DFT results

Formula	Space group	System	observed	Theory	Remark	Result
Na₃TeF	Pm-3m, No. 221	-	-	r2SCAN+D4	without LO-TO splitting	ω_max(Γ) 249 cm^-1
TiSi₂O₆	P-31m, No. 162	-	-	DFT-LDA	-	mean atomic volume 8.4 Å3/atom
1T-platinum disulphide	-	biaxially strained by +1.5% in the (10-10) plane	unstrained PtS2 (P-3m1): band gap = 0.95 eV	HISS	-	computed bandgap energy 1.76 eV
sodium silver chloride (Na₂AgCl₃)	Immm, No. 71	biaxially strained by +1% in the (001) plane	-	PBEsol+D3(BJ)	without LO-TO splitting	ω_max(Γ) 224 cm^-1
Hg2WO4	C2/c	-	-	DFT-LDA	-	mean atomic volume 15.4 Å3/atom
potassium scandium manganese chloride (KScMnCl₆)	P312, No. 149	-	-	MACE-MPA-0 (machine-learned potential)	doubtful: it relaxed to a cell whose proportions differ from the given one's by over 8%	lowest Γ-point phonon frequency excluding acoustic modes (imaginary reported as negative) -66.36 cm^-1
intermetallic BaZn₂Sn₃	P6/mmm, No. 191	-	-	HSE06 hybrid DFT	-	computed bandgap energy 0.00 eV
magnesium tin zinc telluride (MgSnZn₂Te₄)	I-4, No. 82	-	-	r2SCAN+rVV10+SOC	doubtful	me* 0.54 m0
intermetallic NbRh₃Al₂	P4/mmm, No. 123	cell parameters taken from NbRh₃Ga₂	-	r2SCAN meta-GGA	-	density of states within about 0.2 eV of the Fermi energy 0.320 states/eV per atom
intermetallic RuPt₂	C2/m, No. 12	-	-	HSE06 hybrid DFT	-	computed bandgap energy 0.00 eV
Cu3Pt	Pm-3m	-	formation enthalpy = -43.19 kJ/mol, or -0.1119 eV/atom (powder, direct synthesis calorimetry)	GGA-PBEsol	-	E_form -0.13 eV per atom
NbRh3	Pm-3m	-3% biaxial strain in the (111) plane	-	DFT-LDA	-	lowest Γ-point phonon frequency excluding acoustic modes (imaginary reported as negative) 152.6 cm^-1
In₂B₄As₃Bi₃	P3m1, No. 156	-	-	PET-OMAD-S (machine-learned potential)	-	mean atomic volume 21.6 Å3/atom
silver magnesium gallium sulfide (AgMg₂GaS₄)	I-42m, No. 121	-	-	GGA-PBEsol	-	me* 0.21 m0
intermetallic Ca₃Zn	Pm-3m, No. 221	-	-	DFT-LDA	-	density of states within about 0.2 eV of the Fermi energy 1.272 states/eV per atom
Rb4H3Cl	Pm-3m	-	-	GGA-PBEsol	-	bulk elastic modulus 14 GPa
intermetallic WCu₃Al₄	Cmmm, No. 65	-	-	GGA-PBEsol	-	ΘD (elastic) 421.8 K
Pb₅Se₄Te	R-3m, No. 166	-	-	HSE06 hybrid DFT	-	computed minimum direct energy gap 0.857 eV
Gd₂Si₂O₇ (gadolinium disilicate)	C2/m, No. 12	-	-	PBEsol+U	-	largest local spin magnetic moment μ_spin 6.847 Bohr magnetons
AlTe	R-3m	started as R-3m	-	HSE06+D3(BJ)	-	computed minimum direct energy gap 2.248 eV
HgMoO₄ (mercuric molybdate)	C2/c, No. 15	-	volume = 13.58 Å³/atom (diffraction)	WC	-	mean atomic volume 13.2 Å3/atom
Ta₂O₅ (ditantalum pentoxide)	Pmmn, No. 59	biaxially strained by -3% in the (001) plane	-	r2SCAN meta-GGA	-	strain energy 38.16 meV per atom; direction-averaged in-plane stress σip (positive for tension) -14.35 GPa
H (hydrogen)	P6₃/mmc, No. 194	at 1 gigapascals	-	r2SCAN+D3(BJ)	doubtful: two programs disagree under rVV10	lowest Γ-point phonon frequency excluding acoustic modes (imaginary reported as negative) -211.8 cm^-1
cesium rubidium strontium arsenide (CsRbSr₂As₂)	P4mm, No. 99	-	-	vdW-DF3-opt1	-	computed bandgap energy 0.89 eV
InGa3AlSb5	R3m	-1% biaxial strain in the (0001) plane	-	HISS	-	computed minimum direct energy gap 0.934 eV; strain energy 2.418 meV per atom; direction-averaged in-plane stress σip (positive for tension) -1.334 GPa
CsSnF₂Br	Cm, No. 8	-	-	HSE06 hybrid DFT	-	computed bandgap energy 3.80 eV
intermetallic NbRh₂Hg	I4/mmm, No. 139	biaxially strained by -2% in the (001) plane	-	GGA-PBEsol	without LO-TO splitting	ω_max(Γ) 206 cm^-1
In₂Ga₂S₃Se	P3m1, No. 156	at 1.5 gigapascals	-	HSE06+D3	-	mean atomic volume 23.8 Å3/atom
Al₂B₆N₅P₃	P3m1, No. 156	-	-	PET-OMAD-S (machine-learned potential)	without LO-TO splitting	ω_max(Γ) 1061 cm^-1
InAl₂NP₂	I-4m2, No. 119	sheared by +2.25% between the [100] and [001] axes	-	MS2	-	strain energy 1.610 meV per atom; τ_shear 1.176 GPa
Be2Sn2PAs3	C2	-	-	r2SCAN meta-GGA	-	E_form -0.27 eV per atom
tin hafnium oxide (SnHfO₃)	R3m, No. 160	R3c before relaxation	-	r2SCAN meta-GGA	-	density 7.975 g cm⁻³; mean distance to the closest neighbouring atom 2.058 Å; a-axis length 5.868 Å; c-axis lattice parameter 7.231 Å; minimum pair distance r_min around Sn sites 2.212 Å